Calculated properties

[DFT-r2SCAN] NaCl-type indium monophosphide, substitutional N impurity at the P site, site fraction 1/16: mean density of states in a window of roughly ±0.4 eV centred on EF = 0.388 states/eV per atom
[DFT-r2SCAN] tetragonal PdNi4AlP (palladium nickel aluminum phosphide) in P4/mmm, tetragonal, substitutional Ga impurity at the Al site, site fraction 1/4: mean density of states in a window of roughly ±0.4 eV centred on EF = 0.280 states/eV per atom
[optPBE-vdW] orthorhombic GdRhSi (gadolinium rhodium silicide) in Pnma, orthorhombic: mean density of states in a window of roughly ±0.4 eV centred on EF = 0.602 states/eV per atom, spin polarization near EF = -13.92 %, maximum site-projected spin moment = 6.801 μ_B
[DFT (LDA)] cubic Ti3Bi intermetallic in Pm-3n, cubic: mean density of states in a window of roughly ±0.4 eV centred on EF = 1.544 states/eV per atom
[TM] cubic NiSr2SbO6 in Fm-3m, cubic: mean density of states in a window of roughly ±0.4 eV centred on EF = 0.161 states/eV per atom
[DFT-r2SCAN] orthorhombic La4Te7 (lanthanum telluride) in Cmm2, orthorhombic, substitutional Br impurity at the Te site (5-fold site), site fraction 1/21: mean density of states in a window of roughly ±0.4 eV centred on EF = 0.171 states/eV per atom
[r2SCAN+D3(BJ)] MoAl4 in Cm: mean density of states in a window of roughly ±0.4 eV centred on EF = 0.335 states/eV per atom
[r2SCAN+D3(BJ)+SOC] ZrTa3C4 in I4/mmm, neutral Ta vacancy (site 1 of 2), 40-atom cell: mean density of states in a window of roughly ±0.4 eV centred on EF = 0.246 states/eV per atom
[DFT-r2SCAN] rhombohedral Y4RuCu2Zn intermetallic in R-3m, rhombohedral, substitutional Fe impurity at the Cu site, site fraction 1/8: mean density of states in a window of roughly ±0.4 eV centred on EF = 0.613 states/eV per atom
[DFT-r2SCAN] hexagonal AuIn intermetallic in P6_3/mmc, hexagonal, substitutional Hg impurity at the In site, site fraction 1/16: mean density of states in a window of roughly ±0.4 eV centred on EF = 0.405 states/eV per atom
[DFT-r2SCAN] monoclinic Ta4Zr2C5Si in Pm, monoclinic, neutral Ta vacancy (6-fold site), simulation box of 24 atoms: mean density of states in a window of roughly ±0.4 eV centred on EF = 0.277 states/eV per atom
[DFT-HSE06] hexagonal CaAg3Ga2 intermetallic in P6/mmm, hexagonal: mean density of states in a window of roughly ±0.4 eV centred on EF = 0.320 states/eV per atom
[DFT (LDA)] monoclinic IrPtPd2Ge4 (iridium platinum palladium germanide) in Pm, monoclinic: mean density of states in a window of roughly ±0.4 eV centred on EF = 0.304 states/eV per atom
[LDA+U+SOC] cubic GdFe2 intermetallic in Fd-3m, cubic: mean density of states in a window of roughly ±0.4 eV centred on EF = 1.240 states/eV per atom, maximum site-projected spin moment = 6.766 μ_B, largest magnitude of the atomic orbital moment μL = 0.038 μ_B
[DFT-r2SCAN] rhombohedral Ta3WO6 (tantalum tungsten oxide) in R3, rhombohedral, substitutional vanadium impurity at the Ta site (site 3 of 3), site fraction 1/12 (remark: doubtful: the cells may differ in a second way, such as a distortion that only some of them made, so their differences needn't come from the stated change): mean density of states in a window of roughly ±0.4 eV centred on EF = 0.254 states/eV per atom
[DFT-PBEsol] MgCe2Si2 in P4/mbm: mean density of states in a window of roughly ±0.4 eV centred on EF = 3.265 states/eV per atom, maximum site-projected spin moment = 0.499 μ_B; vs experiment: ordered moment = 1.4 μB (for Ce, at 2 K, by neutron diffraction, on a single crystal)
[DFT-r2SCAN] hexagonal BaGa intermetallic in P6_3/mmc, hexagonal, neutral Ga on the Ba site, simulation box of 24 atoms (remark: doubtful): mean density of states in a window of roughly ±0.4 eV centred on EF = 0.709 states/eV per atom
[OFR2] tetragonal Ba2Ir2SnSi (barium iridium tin silicide) in P4mm, tetragonal, substitutional Bi impurity at the Sn site, site fraction 1/4: mean density of states in a window of roughly ±0.4 eV centred on EF = 0.595 states/eV per atom
[DFT-HSE06] MgRh3B in Pm-3m, neutral B interstitial, 35-atom cell: mean density of states in a window of roughly ±0.4 eV centred on EF = 0.453 states/eV per atom
[DFT-PBEsol] tetragonal Ba2MgCu2 intermetallic in P4/mbm, tetragonal: mean density of states in a window of roughly ±0.4 eV centred on EF = 0.669 states/eV per atom
[WC] cubic SrCa7 intermetallic in Fm-3m, cubic, substitutional La impurity at the Sr site, site fraction 1/4: mean density of states in a window of roughly ±0.4 eV centred on EF = 1.301 states/eV per atom
[r2SCAN+SOC] trigonal LaPdZn intermetallic in P31m, trigonal, substitutional Hf impurity at the La site, site fraction 1/9: mean density of states in a window of roughly ±0.4 eV centred on EF = 0.651 states/eV per atom
[r2SCAN+rVV10] tetragonal CoPt6Sn intermetallic in P4/mmm, tetragonal, neutral Sn vacancy, simulation box of 32 atoms: mean density of states in a window of roughly ±0.4 eV centred on EF = 0.763 states/eV per atom, total spin moment per cell = 0.000 μ_B, maximum site-projected spin moment = 2.428 μ_B
[MGGAC] trigonal cobalt monoselenide in P-3m1, trigonal: mean density of states in a window of roughly ±0.4 eV centred on EF = 0.951 states/eV per atom
[DFT-HSE06] Ca2Ga7Ge in P-4m2, neutral Ga vacancy (site 1 of 5), 30-atom cell: mean density of states in a window of roughly ±0.4 eV centred on EF = 0.243 states/eV per atom
[DFT-r2SCAN] Y2SiS in I41/amd: mean density of states in a window of roughly ±0.4 eV centred on EF = 0.215 states/eV per atom, modulus of rigidity (Hill average) = 54.55 GPa, Hill-averaged Young's modulus = 132.9 GPa, second-order elastic constant C11 = 190.5 GPa, second-order elastic constant C12 = 25.52 GPa, second-order elastic constant C13 = 23.83 GPa
[r2SCAN-L] hexagonal SnTi4SiN2 in P-6m2, hexagonal, substitutional Cl impurity at the N site, site fraction 1/8: mean density of states in a window of roughly ±0.4 eV centred on EF = 0.660 states/eV per atom
[HSE12] trigonal W3NbS3Se5 in P3m1, trigonal, substitutional N impurity at the S site (site 1 of 3), site fraction 1/9: mean density of states in a window of roughly ±0.4 eV centred on EF = 0.229 states/eV per atom
[optPBE-vdW] tetragonal Mn3Pd4Zn intermetallic in I4/mmm, tetragonal, substitutional In impurity at the Zn site, site fraction 1/4: mean density of states in a window of roughly ±0.4 eV centred on EF = 0.413 states/eV per atom, spin polarization near EF = 2.67 %, total spin moment per cell = 0.529 μ_B, maximum site-projected spin moment = 3.877 μ_B
[HSEsol+SOC] Pt2Ag in I41/amd (remark: doubtful): mean density of states in a window of roughly ±0.4 eV centred on EF = 0.322 states/eV per atom
[DFT-PBEsol] Ga5NAs4 in Imm2, neutral As vacancy (site 2 of 2), 30-atom cell: mean density of states in a window of roughly ±0.4 eV centred on EF = 0.119 states/eV per atom
[DFT (LDA)] rhombohedral Pt6Sr2BP in R-3m, rhombohedral, neutral interstitial P, simulation box of 30 atoms: mean density of states in a window of roughly ±0.4 eV centred on EF = 0.384 states/eV per atom